Calculated properties

At the PBE level, monoclinic zinc tin nitride in Pm, no. 6 shows a total-energy difference E − E(ordered Pna21) of 89.71 meV/atom.

According to MACE-MPA-0 (machine-learned potential), monoclinic ordered MgIn₀.₅Ga₀.₅AlO₄ in Pm, no. 6 has a bulk modulus of 163 GPa.

According to LDA, Ag in Fm-3m (remark: doubtful) has an electronic DOS in a window of about ±0.2 eV centered on the Fermi energy of 0.257 states/eV per atom.

At the revPBE level, L12 ZrIr₃ in Pm3̄m, no. 221 shows a second-order elastic constant C44 of 194.3 GPa, a Poisson's ratio (Hill) of 0.261, a longitudinal wave velocity of the polycrystalline aggregate of 5.125 km s⁻¹, a polycrystalline shear wave velocity of 2.916 km s⁻¹ and a θD from elastic constants of 383.9 K.

At the SevenNet-0 (machine-learned potential) level, Zn2SnGeO6 in R3 (+3% biaxial strain in the (10-10) plane) shows a cell volume per atom of 11.2 Å^3/atom.

At the LDA level, monoclinic Y₂Sc₂GaN₅ in C2/m, no. 12 (remark: doubtful: it includes the strain energy of another functional's geometry) shows a ΔHf of -1.73 eV atom⁻¹.

At the r2SCAN level, rhombohedral B₅P₃As₂ in R3m, no. 160 shows an a of 3.278 Å, a lattice parameter c of 40.15 Å, a calculated density of 3.957 g/cc, an average nearest-neighbor distance of 1.982 Å, a minimum first-shell coordination distance d_min of P of 1.947 Å and a maximum first-shell bond length around phosphorus of 1.999 Å.

At the LDA level, nickeline (nickel arsenide) in P6₃/mmc, no. 194 shows an electronic DOS in a window of about ±0.2 eV centered on the Fermi energy of 0.555 states/eV per atom and a mean magnitude of the group velocity on the Fermi surface of 5.777 10⁵ m/s.

Experimentally, unstrained CsYHgSe3 (orthorhombic, Cmcm) has a band gap of 2.54 eV (single crystal, (001) face, measured on (001) crystal face). At the LDA level, orthorhombic CsYHgSe₃ in Cmcm, no. 63 (biaxially strained by +1% in the (001) plane) shows a computed band-gap energy of 1.35 eV.

According to PBEsol, trigonal ordered BaHf₀.₅Ti₀.₅Se₃ in P3̄m1, no. 164 (+2% [0001] uniaxial strain) has an a of 6.997 Å, a lattice parameter c of 6.211 Å, a calculated density of 6.147 g/cc, an average nearest-neighbor distance of 2.763 Å, a minimum first-shell coordination distance d_min of Ba of 3.499 Å and a maximum first-shell bond length around barium of 3.780 Å.

According to r2SCAN, tetragonal SrAl₂PbO₆ in P4/mmm, no. 123 has a ΔHf of -2.47 eV atom⁻¹.

According to PBEsol, tetragonal ordered Sr₀.₅Ca₀.₅TiO₃ in P4/mmm, no. 123 has a computed min. direct gap of 1.931 eV.

According to HSE06@PBE, hexagonal GeSi₄C₇ in P6̄, no. 174 has a computed band-gap energy of 0.79 eV.

According to r2SCAN, SrMg2PAs in P4mm has an average electron effective mass of 0.37 mₑ.

According to PBE, tetragonal dimolybdenum nitride in I4₁/amd, no. 141 (biaxially strained by +1.2% in the (001) plane) has an electronic DOS in a window of about ±0.2 eV centered on the Fermi energy of 0.680 states/eV per atom.

At the PBEsol level, trigonal ordered Cd₀.₅Zn₀.₅S in P3m1, no. 156 (-2.4% [11̄00] uniaxial strain) shows an energy relative to the unstrained structure of 2.608 meV/atom and an axial stress under uniaxial loading (tensile positive) of -1.497 GPa.

At the PBEsol level, monoclinic ordered Sc₀.₈In₀.₂N in C2/m, no. 12 shows a ΔHf of -1.62 eV atom⁻¹.

According to PBE, tetragonal TiTaNb₂N₄ in P4/mmm, no. 123 (external pressure of 1.5 GPa) has an electronic DOS in a window of about ±0.2 eV centered on the Fermi energy of 0.463 states/eV per atom.

Measurements on AlN (P63mc) find a band gap of 6.1 eV (direct). According to GW (G0W0@PBE), wurtzite AlN in P63mc has a computed band-gap energy of 5.65 eV.

In the lab, PdS2 (Pbca) shows a volume of 18.99 Å³/atom (diffraction). According to PET-OMAD-S (machine-learned potential), cubic palladium disulfide has a cell volume per atom of 16.8 Å^3/atom.

According to PBEsol, an isolated sheet of In₆Se₅S has a conduction band minimum below the vacuum level of 4.40 eV.

According to rev-vdW-DF2, orthorhombic In₂GaN₃ in Imm2, no. 44 has a computed band-gap energy of 0.00 eV.

At the LDA level, monoclinic Al₃B₅As₈ in Cm, no. 8 shows an electronic DOS in a window of about ±0.4 eV centered on the Fermi energy of 0.125 states/eV per atom.

At the PBE level, tetragonal ordered Ba₀.₅Sr₀.₅TiO₃ in P4mm, no. 99 (+2.4% [100] uniaxial strain) shows a cell volume per atom of 12.9 Å^3/atom.

According to r2SCAN, HfZr3Ti2N6 in Amm2 (+3% biaxial strain in the (001) plane) has an electronic DOS in a window of about ±0.4 eV centered on the Fermi energy of 0.388 states/eV per atom, an energy relative to the unstrained structure of 35.07 meV/atom and an average in-plane normal stress (+ tensile, − compressive) of 15.90 GPa.

According to PBE+U, orthorhombic Sr₄Mn₂V₂O₉ in Fmmm, no. 69 has a magnetization M of 0.35 μ_B/atom.

According to rev-vdW-DF2, orthorhombic ordered W₀.₇₅Mo₀.₂₅O₂ in Imm2, no. 44 has an average electron effective mass of 0.65 mₑ.

At the PBEsol level, LiAg2Al2 in P4/nmm shows a cell volume per atom of 18.5 Å^3/atom.

At the PET-OMAD-S (machine-learned potential) level, orthorhombic Ag₅CdAl₂ in Pmm2, no. 25 shows a bulk modulus of 103 GPa.

At the r2SCAN level, orthorhombic Hf₂TiCN₂ in Imm2, no. 44 shows an a of 3.161 Å, a cell parameter along the b axis of 4.489 Å, a lattice parameter c of 9.477 Å, a calculated density of 10.99 g/cc, an average nearest-neighbor distance of 2.209 Å and a minimum first-shell coordination distance d_min of N of 2.215 Å.

At the HSE06@PBE level, an isolated sheet of MoSeTe shows a computed min. direct gap of 1.885 eV.

According to PBEsol, MnZnTe2 in R-3m (+0.8% uniaxial strain along [0001]) has a magnetization M of 0.94 μ_B/atom.